Computed values

cubic Cr3Co in Pm-3n, No. 223, +1.6% uniaxial strain along [001] by HSEsol -> computed E_gap 0.0 eV
β-iron disilicide by r²SCAN+rVV10 -> hole effective mass (harmonic mean over directions) 0.262 m_e; vs experiment: hole mass 0.9 m_e (multi-band fit to Udono's measured conductivity)